## PbGe$_{2}$Si$_{7}$ in R3m
PET-OMat-S (machine-learned potential) results
remark: without LO-TO splitting
highest Γ-point phonon frequency: 457 cm-1

## zinc-blende CdTe, +2.4% biaxial strain in the (001) plane, other dimensions held
PET-OMAD-S (machine-learned potential) results
remark: without LO-TO splitting
highest Γ-point phonon frequency: 132 cm-1
experiment: unstrained CdTe (F-43m): highest zone-centre phonon = 141 cm⁻¹ (Raman scattering)

## Bi$_{2}$Te$_{2}$Se in R-3m, -3% biaxial strain in the (0001) plane
LDA results
remark: without LO-TO splitting
highest Γ-point phonon frequency: 161 cm-1
experiment: Bi2Te2Se (R-3m): highest zone-centre phonon = 155 cm⁻¹ (at 10 K, by Raman scattering, on a single crystal)

## ordered Hf$_{0.5}$Ti$_{0.5}$S$_{2}$ in P-3m1, -2% biaxial strain in the (0001) plane
rev-vdW-DF2 results
remark: without LO-TO splitting
highest Γ-point phonon frequency: 368 cm-1

## CuPt-ordered InP$_{0.5}$As$_{0.5}$, +0.5% uniaxial strain along [0001]
PBE+D3(BJ) results
remark: without LO-TO splitting
highest Γ-point phonon frequency: 301 cm-1

## RhNiAl$_{2}$ in P4/mmm
GGA-PBE results
remark: without LO-TO splitting
highest Γ-point phonon frequency: 385 cm-1

## zinc-blende InAs in F-43m, -2.4% biaxial strain in the (001) plane
LDA results
remark: without LO-TO splitting
highest Γ-point phonon frequency: 223 cm-1
experiment: unstrained InAs (F-43m): highest zone-centre phonon = 214.8 cm⁻¹

## rock-salt YAs
rSCAN results
remark: without LO-TO splitting
highest Γ-point phonon frequency: 177 cm-1

## TaSiC2 in P-4m2
GGA-PBE results
remark: without LO-TO splitting
highest Γ-point phonon frequency: 708 cm-1

## ordered AgSe$_{0.5}$S$_{0.5}$ in R-3m
PET-OMat-S (machine-learned potential) results
remark: without LO-TO splitting
highest Γ-point phonon frequency: 203 cm-1

## hcp Cu in P6$_{3}$/mmc, at 3 GPa
GGA-PBE results
remark: without LO-TO splitting
highest Γ-point phonon frequency: 281 cm-1

## ordered Ga$_{0.5}$Al$_{0.5}$P in Pmc2$_{1}$, -1.2% uniaxial strain along [001]
GGA-PBEsol results
remark: without LO-TO splitting
highest Γ-point phonon frequency: 438 cm-1

## Bi2SSeTe in R3m
PET-OMAD-S+D3(BJ) (machine-learned potential) results
remark: without LO-TO splitting
highest Γ-point phonon frequency: 226 cm-1

## LiFeN in P63mc, +1.5% uniaxial strain along [0001]
MACE-MPA-0 (machine-learned potential) results
remark: doubtful: it relaxed to a cell whose proportions differ from the given one's by over 8%; without LO-TO splitting
highest Γ-point phonon frequency: 431 cm-1

## NaLaO$_{2}$ in R-3m
GGA-PBEsol results
remark: without LO-TO splitting
highest Γ-point phonon frequency: 416 cm-1

## MoCu in P4/nmm
GGA-PBEsol results
remark: without LO-TO splitting
highest Γ-point phonon frequency: 281 cm-1

## BCT-ZnO
PBE+D4 results
remark: without LO-TO splitting
highest Γ-point phonon frequency: 563 cm-1
experiment: ZnO (P63mc): highest zone-centre phonon = 551.7 cm⁻¹ (single crystal, 10 K, inelastic neutron scattering)

## ordered SnSe$_{0.5}$Te$_{0.5}$ in R-3m, at 1.5 GPa
GGA-PBEsol results
remark: without LO-TO splitting
highest Γ-point phonon frequency: 132 cm-1

## InF3 in Pm-3m, -1% biaxial strain in the (110) plane
GGA-PBE results
remark: without LO-TO splitting
highest Γ-point phonon frequency: 552 cm-1

## ordered Ge$_{0.75}$Si$_{0.25}$ in P-4m2, -0.75% uniaxial strain along [100]
GGA-PBE results
remark: without LO-TO splitting
highest Γ-point phonon frequency: 387 cm-1

## CdPb in P-6m2
GGA-PBEsol results
remark: without LO-TO splitting
highest Γ-point phonon frequency: 101 cm-1

## Na6SbBi in P-6m2, +1% uniaxial strain along [0001]
GGA-PBEsol results
remark: without LO-TO splitting
highest Γ-point phonon frequency: 189 cm-1

## hexagonal perovskite CsMgCl$_{3}$, -4.5% biaxial strain in the (0001) plane, other dimensions held
LDA results
remark: without LO-TO splitting
highest Γ-point phonon frequency: 441 cm-1

## Cs$_{2}$Cd$_{2}$Cl$_{3}$I$_{3}$ in P-4m2
GGA-PBE results
remark: without LO-TO splitting
highest Γ-point phonon frequency: 211 cm-1

## ordered Sc$_{0.5}$Ga$_{0.5}$N in P3m1
GGA-PBE results
remark: without LO-TO splitting
highest Γ-point phonon frequency: 601 cm-1

## β-Li$_{3}$Sb, +2.4% biaxial strain in the (111) plane, other dimensions held
GGA-PBE results
remark: without LO-TO splitting
highest Γ-point phonon frequency: 333 cm-1

## K2PtC2 in P-3m1
r²SCAN results
remark: without LO-TO splitting
highest Γ-point phonon frequency: 1829 cm-1
experiment: highest zone-centre phonon = 1840 cm⁻¹ (powder, Raman)

## Pt$_{3}$CoGeSi$_{3}$ in Pm
MACE-MPA-0 (machine-learned potential) results
remark: without LO-TO splitting
highest Γ-point phonon frequency: 366 cm-1

## cubic BaTiO$_{3}$
GGA-PBE results
remark: without LO-TO splitting
highest Γ-point phonon frequency: 452 cm-1
experiment: BaTiO3 (P4mm): highest zone-centre phonon = 515 cm⁻¹ (single crystal, Raman)

## NbWO$_{4}$ in I-4m2
PET-MAD-S 1.6 (machine-learned potential) results
remark: without LO-TO splitting
highest Γ-point phonon frequency: 612 cm-1

## Li$_{2}$CuSb in F-43m, +2% biaxial strain in the (001) plane, other dimensions held
GGA-PBEsol results
remark: without LO-TO splitting
highest Γ-point phonon frequency: 348 cm-1

## cesium silver indium chloride double perovskite in No. 225
GGA-PBEsol results
remark: without LO-TO splitting
highest Γ-point phonon frequency: 276 cm-1
experiment: highest zone-centre phonon = 298 cm⁻¹ (powder, Raman spectroscopy)